## Mg7Sn (space group #225)
DFT (LDA) results
remark: without LO-TO splitting
top zone-centre optical mode: 261 1/cm

## GaAl2P2As (space group #156), biaxial ε∥ = +2.25%, (0001) plane
M06-SX results
calculated Eg^dir: 2.173 eV

## Mg2CdZnO4 (space group #115), at 6 GPa
PET-OMat-S (machine-learned potential) results
lattice thermal conductivity at 300 K, averaged over x, y and z: 19.13 W m-1 K-1
300 K lattice thermal conductivity (LTC) transverse to the c axis: 24.38 W m-1 K-1
lattice thermal conductivity in the c direction at 300 K: 8.634 W m-1 K-1
mean κ_lat of the monoisotopic crystal at T = 300 K: 20.36 W m-1 K-1

## NaScSeTe (space group #24)
DFT (PBEsol) results
average electron effective mass: 1.65 m₀

## barium hexafluorostannate (space group #225), biaxial ε∥ = -1.6%, (001) plane
hybrid DFT (HSE06) results
min. optical phonon freq. at Γ (imag. as negative): -53.52 1/cm

## Cs2H2FBr3 (space group Fmm2)
optB88-vdW results
cell volume per atom: 29.4 Å^3/atom

## MgHfAs2 (space group #166)
hybrid DFT (HSE06) results
cell volume per atom: 20.5 Å^3/atom

## ZrSn2S6 (space group R-3)
vdW-DF results
cell volume per atom: 25.9 Å^3/atom

## PdNiP (space group #189)
DFT (r2SCAN) results
calculated density: 8.702 g/cc
mean nearest-neighbour (NN) spacing: 2.330 Å
unit-cell parameter a: 5.983 Å
c lattice constant: 3.621 Å
mean P-site bond distance (CN = 9): 2.439 Å

## Ir7Rh (space group #225)
PET-OMat-S (machine-learned potential) results
modulus of rigidity (Hill average): 203.5 GPa
VRH-averaged elastic modulus E: 504.7 GPa
elastic stiffness coefficient c11: 536.8 GPa
elastic stiffness coefficient c12: 216.7 GPa
elastic stiffness coefficient c44: 239.0 GPa
ν (Hill average): 0.240

## silicon monotelluride (space group #36), biaxial ε∥ = -1%, (010) plane
PET-OMAD-S+D3(BJ) (machine-learned potential) results
remark: doubtful: it relaxed to a cell whose proportions differ from the given one's by over 8%; without LO-TO splitting
top zone-centre optical mode: 527 1/cm

## B2AsP (space group #115)
DFT (PBEsol) results
remark: without LO-TO splitting
top zone-centre optical mode: 756 1/cm

## CsKAsH (space group #156), at the lattice parameters of CsKPH
DFT (r2SCAN) results
remark: without LO-TO splitting
top zone-centre optical mode: 1971 1/cm

## AcLuTe3 (space group #63)
PET-MAD-S 1.6 (machine-learned potential) results
formation enthalpy: -1.72 eV atom⁻¹

## BaCdCu2Hg (space group F222)
PET-MAD-S 1.6 (machine-learned potential) results
highest Γ-point phonon frequency of the simulation cell: 174.2 1/cm

## FePt2Ni (space group P4/mmm)
SevenNet-l3i5 (machine-learned potential) results
remark: without LO-TO splitting
top zone-centre optical mode: 207 1/cm

## Sc4NS3 (space group #65)
LDA (VWN) results
calculated VBM–CBM gap: 0.00 eV

## TaNb2Pd6Al3 (space group Cmmm)
DFT (PBEsol) results
bulk modulus B: 196 GPa

## RbAuSeTe2 (space group C2/c)
DFT (r2SCAN) results
mean Te-site bond distance (CN = 2): 2.617 Å

## magnesium cyanamide (space group #62)
hybrid DFT (HSE06) results
calculated VBM–CBM gap: 5.73 eV

## MAX-phase niobium gallium carbide, biaxial ε∥ = +1.2%, (11-20) plane
DFT (r2SCAN) results
strain perpendicular to the (11-20) plane: -0.867 %

## CaB2SiO6 (space group #148), biaxial ε∥ = +2%, (11-20) plane
DFT (PBEsol) results
cell volume per atom: 9.7 Å^3/atom

## CaCoMnGe2 (space group #119)
mBEEF results
remark: doubtful: it includes the strain energy of another functional's geometry
formation enthalpy: -0.39 eV atom⁻¹

## TiCuB (space group #63), biaxial ε∥ = -1.5%, (001) plane
DFT (r2SCAN) results
longest B bond length in the first coordination shell: 1.761 Å
strain perpendicular to the (001) plane: 0.878 %

## Y3AuZn2 (space group P-3m1)
DFT (LDA) results
DOS within ~0.2 eV of EF: 0.833 states/eV per atom

## TaPd2 (space group #71), -2.25% strain along [001], no Poisson relaxation
PET-OMat-S (machine-learned potential) results
remark: without LO-TO splitting
top zone-centre optical mode: 213 1/cm

## PdPbF6 (space group #148)
DFT (r2SCAN) results
total (electronic + ionic) dielectric constant: 10.2

## zinc metavanadate (space group #38), at 4 GPa
DFT (PBEsol) results
remark: without LO-TO splitting
top zone-centre optical mode: 1061 1/cm
experiment: ZnV2O6 (C2/m) at ambient pressure: highest zone-centre phonon = 914 cm⁻¹ (powder, Raman)

## BiSb3Ge2O10 (space group P1)
DFT (r2SCAN) results
remark: doubtful
average electron effective mass: 0.81 m₀

## BeZn3S4 (space group #215), +1.6% axial strain in the [001] direction
hybrid DFT (HSE06) results
calculated Eg^dir: 3.966 eV

## SrCa2Se3 (space group #164)
DFT (PBEsol) results
remark: without LO-TO splitting
top zone-centre optical mode: 250 1/cm

## TaPdCu (space group #187)
DFT (LDA) results
cell volume per atom: 14.0 Å^3/atom